DFT results

Task: estimate the HSE06+D3 result for monoclinic Se₂Te [C2] (uniaxial strain ∥ [010]: -3%) (remark: doubtful: the cell may not be fully relaxed).
Answer: computed band gap 1.52 eV

Task: estimate the rev-vdW-DF2 result for calomel (ClHg) (remark: without LO-TO splitting).
Answer: top optical phonon 255 cm-1
Experiment gives it a highest zone-centre phonon of 279 cm⁻¹ (Raman and infrared spectroscopy).

Task: estimate the HSE06 hybrid DFT result for B2NP [P-4m2] (-1% biaxial strain in the (001) plane).
Answer: computed band gap 1.45 eV

Task: estimate the SevenNet-0 (machine-learned potential) result for orthorhombic Al₃Co₂Cu₃NiZn₃ [Cmm2].
Answer: shear modulus (Hill average) 29.61 GPa, Young's modulus (Hill average) 82.52 GPa, highest zone-centre vibration of the computed cell 322.2 cm⁻¹, energy of mixing from NiCuZnAl and CoCuZnAl in the P4mm structure 3.302 meV/atom, Poisson's ratio (Hill average) 0.393 and longitudinal speed of sound in a polycrystal 4.872 km/s

Task: estimate the HSE06 hybrid DFT result for tetragonal Bi₂Ca₂O₂Pb₃ [P4̄m2].
Answer: energy of formation -0.91 eV/atom

Q: What does DFT (PBEsol) give for orthorhombic Al₂S₂Se [Imm2]?
A: The transverse speed of sound in a polycrystal is 2.649 km/s and the elastic Debye temperature is 311.0 K.

Q: What does HSE06 hybrid DFT give for dhcp Pd [P6₃/mmc] (uniaxial strain ∥ [112̄0]: +1.6%)?
A: The computed band gap is 0.00 eV.
As measured, unstrained Pd (phase not stated) has a band gap of 0 eV (a metal, no gap).

Q: What does DFT (PBEsol) give for tetragonal Cu₂HfNbSi₄ [P4mm] (at the lattice parameters of TiNbCu₂Si₄)?
A: The resistivity from phonons at 300 K (in the basal plane) is 14.40 μΩ cm, the resistivity from phonons at 300 K (along c) is 53.24 μΩ cm, the electron-phonon coupling constant λ is 0.175 and the electrons' mean free path at 300 K is 17.82 nm.

Q: What does Stillinger-Weber (force field) give for orthorhombic CdHg₂STe₃Zn [Amm2]?
A: The transverse speed of sound in a polycrystal is 1.544 km/s and the elastic Debye temperature is 166.7 K.

Q: What does r2SCAN meta-GGA give for orthorhombic BPt₂ [Pnnm]?
A: The lowest optical phonon at the zone centre (negative if imaginary) is 67.97 cm⁻¹.

Q: What does HSE06 hybrid DFT give for tetragonal Al₂S₄Sr [I422] (at the lattice parameters of BaAl₂S₄)?
A: The computed smallest direct gap is 4.857 eV.

Task: estimate the r2SCAN meta-GGA result for orthorhombic Ga₂InP₃ [Imm2].
Answer: energy of formation -0.46 eV/atom

Task: estimate the r2SCAN meta-GGA result for monoclinic Nb₂O₆Pb [C2/m] (biaxially strained by +1.5% in the (001) plane).
Answer: volume 15.1 Å³/atom
Experimentally, unstrained Nb2O6Pb (R3m) has a volume of 13.62 Å³/atom (diffraction).

Task: estimate the PET-MAD-S 1.6 (machine-learned potential) result for trigonal Ge₂Te₃ [P3̄1m] (remark: doubtful: it includes the strain energy of another functional's geometry).
Answer: energy of formation -0.04 eV/atom

Task: estimate the revPBE0 result for tetragonal AgAsMgS₄ [I4̄].
Answer: computed smallest direct gap 3.774 eV

Task: estimate the HSE06 hybrid DFT result for monoclinic BrCl₃Fr₆H₂ [Cm] (biaxially strained by -3% in the (100) plane).
Answer: computed band gap 3.55 eV

Task: estimate the DFT (PBEsol) result for trigonal Br₆CsLiRbRh [P3m1] (+3% biaxial strain in (112̄0), no Poisson relaxation).
Answer: energy relative to the unstrained cell 4.129 meV/atom and mean in-plane stress, positive in tension 0.668 GPa

Task: estimate the MS-PBEl result for hexagonal OSc₂ [P6₃mc].
Answer: energy of formation -1.88 eV/atom

Task: estimate the DFT (PBEsol) result for hexagonal AsBa₃N [P6₃/mmc].
Answer: mean electron mass 0.30 m_e

Q: What does HSE06 hybrid DFT give for MgHg3S2Te2 [Amm2] (on the lattice of CdHg3S2Te2)?
A: The computed smallest direct gap is 0.493 eV.

Q: What does WC give for FeB-type TiSi [Pnma] (remark: doubtful: it includes the strain energy of another functional's geometry)?
A: The energy of formation is -0.82 eV/atom.
In experiments on it, the formation enthalpy is -143 kJ/mol, or -0.741 eV/atom (mass spectrometry).

Task: estimate the DFT (PBEsol) result for tetragonal AuMgZn₂ [I4/mmm].
Answer: density of states within about 0.2 eV of the Fermi level 0.207 states/eV per atom, mean Fermi velocity 10.55 10⁵ m/s, shear modulus (Hill average) 35.35 GPa, Young's modulus (Hill average) 94.50 GPa, elastic constant C11 138.6 GPa and elastic constant C12 77.33 GPa

Q: What does LAK give for tetragonal AuSnSrZn₂ [I4mm]?
A: The computed band gap is 0.00 eV.

Task: estimate the HSE06 hybrid DFT result for cubic CuNi₄Sc [F4̄3m].
Answer: energy of formation -0.23 eV/atom

Task: estimate the r2SCAN meta-GGA result for tetragonal AgCu₂Zn [P4/mmm] (remark: doubtful).
Answer: Drude plasma energy (in the basal plane) 8.944 eV, resistivity times mean free path, ρλ (mean over directions) 7.830 10⁻¹⁶ Ω m² and resistivity times mean free path, ρλ (in the basal plane) 7.407 10⁻¹⁶ Ω m²

Task: estimate the r2SCAN meta-GGA result for trigonal N₂SiZn [P3m1] (P = 3 GPa).
Answer: change in volume -1.548 %

Q: What does HSE06 hybrid DFT give for tetragonal AlCu₃S₄ [I4̄2m] (uniaxial strain ∥ [001]: +2.25%)?
A: The computed band gap is 0.00 eV.

Q: What does DFT (PBEsol) give for TiSiO4 [I-4m2]?
A: The lowest optical phonon at the zone centre (negative if imaginary) is 246.8 cm⁻¹, the mean electronic relative permittivity is 5.007, the long-wavelength refractive index (mean over directions) is 2.238 and the birefringence (extraordinary less ordinary index) is 0.066.

Q: What does DFT (PBEsol) give for tetragonal CrTi₅ [P4/mmm]?
A: The lowest optical phonon at the zone centre (negative if imaginary) is 76.64 cm⁻¹.

Q: What does HSE06 hybrid DFT give for tetragonal AuCuSc₂Te₄ [I4̄2m]?
A: The volume is 31.9 Å³/atom.

Q: What does PET-OMAD-S (machine-learned potential) give for orthorhombic Al₂BaSe₂Te₂ [Cccm] (uniaxial strain ∥ [100]: -1%)?
A: The energy relative to the unstrained cell is 0.563 meV/atom and the uniaxial stress, positive in tension is -0.571 GPa.

Task: estimate the r2SCAN meta-GGA result for rhombohedral Cd₃Pb₂STe₄ [R3m].
Answer: energy of formation -0.44 eV/atom